Calculated properties

crystal  symmetry  case  functional  volume per atom [Å3/atom]  experimental value
Ti$_2$WMoS$_8$  P3m1  -  rev-vdW-DF2  18.4  -
willemite-II Si$_3$N$_4$  -  uniaxial strain ε = +0.75% along [111]  GFN1-xTB (tight binding)  10.5  unstrained Si3N4 (P63/m): volume 10.39 Å³/atom (150 K, diffraction)
In$_3$Al$_2$As$_2$Sb$_3$  R3m  biaxially strained by -1% in the (0001) plane  PET-OMat-S (machine-learned potential)  30.7  -
Tl$_2$Li$_2$SnS$_4$  Ibam  -  PBE  25.4  -
hexagonal close-packed Lu  -  uniaxial strain ε = -2.25% along [0001]  PET-OMAD-S (machine-learned potential)  26.7  unstrained Lu (P63/mmc): volume 29.69 Å³/atom (diffraction)
zincblende GaN  -  uniaxial strain ε = +3% along [111]  Tersoff (force field)  11.6  unstrained GaN (P63mc): volume 11.52 Å³/atom (diffraction)
Fe$_8$Co$_7$Ni  P4/mmm  -  EAM (force field)  11.4  -
LaCu$_2$Si$_2$  I4/mmm  -  PBEsol  16.6  -